Ga2Al4N3P3 [#8], -1% isotropic strain within the (100) plane / DFT-PBEsol / volume 14.8 Å³/atom
WC [#129] / MACE-MPA-0 (machine-learned potential) / volume 10.4 Å³/atom; vs measured: WC (P-6m2): volume 10.38 Å³/atom (diffraction)
Al4N2PAs [#8] / DFT-PBEsol / volume 15.4 Å³/atom
NiAu2 [#65] / PET-OMat-S (machine-learned potential) / volume 15.6 Å³/atom
CrCo6Sn [#123] / PET-OMat-S (machine-learned potential) / volume 11.7 Å³/atom
VCoGe [Pnma], -0.8% biaxial strain in the (001) plane / DFT-PBEsol / volume 12.3 Å³/atom
Eu2NiCuAs2 [#187] / DFT-r2SCAN / volume 20.5 Å³/atom
CaTiF6 [#225], +2% isotropic strain within the (001) plane / DFT-PBEsol / volume 18.0 Å³/atom; vs measured: unstrained CaTiF6 (R-3m): volume 16.99 Å³/atom (diffraction)
Ta2Cd [#69] / PET-MAD-S 1.6 (machine-learned potential) / volume 18.5 Å³/atom
Ir4N [Pm-3m] / revTPSS / volume 13.1 Å³/atom
Mg2RhAl3 [#166], under 5 GPa / r²SCAN+SOC / volume 15.9 Å³/atom
PbLaN [#129] / DFT-r2SCAN / volume 26.3 Å³/atom
Cs2NaRuC6N6 [Fm-3m] / SevenNet-0 (machine-learned potential) / volume 23.0 Å³/atom
Cd5SSeTe3 [#8], +3% isotropic strain within the (001) plane / DFT-HSE06 / volume 32.4 Å³/atom
CuGeSiP3 [#8], -2.25% isotropic strain within the (100) plane / PET-OMat-S (machine-learned potential) / volume 18.3 Å³/atom
Mg4Be3S6Se [R3m] / DFT-r2SCAN / volume 19.4 Å³/atom
FePtPd2 [#156] / DFT-PBEsol / volume 14.0 Å³/atom
IrAgCu2Al4 [#156], -1.6% axial strain in the [0001] direction / DFT-PBEsol / volume 14.8 Å³/atom
USi3 [#221] / LDA+SOC / volume 15.6 Å³/atom; vs measured: volume 16.36 Å³/atom (diffraction)
RhPd4Zn5 [P4/mmm], +2% uniaxial strain along [001] / DFT-PBEsol / volume 13.7 Å³/atom
C7H3ClN2O2 [#2], +0.8% axial strain in the [010] direction / HSE06+D3 / volume 12.7 Å³/atom; vs measured: unstrained C7H3ClN2O2 (P-1): volume 12.91 Å³/atom (294 K, diffraction)
LaY2RhPd2Al3 [#38], +3% axial strain in the [001] direction / DFT-r2SCAN / volume 20.5 Å³/atom
V5CoSi2 [P-4m2] / PET-OMat-S (machine-learned potential) / volume 12.6 Å³/atom
GeH2ClI [#33], under 8 GPa / rVV10 / volume 17.1 Å³/atom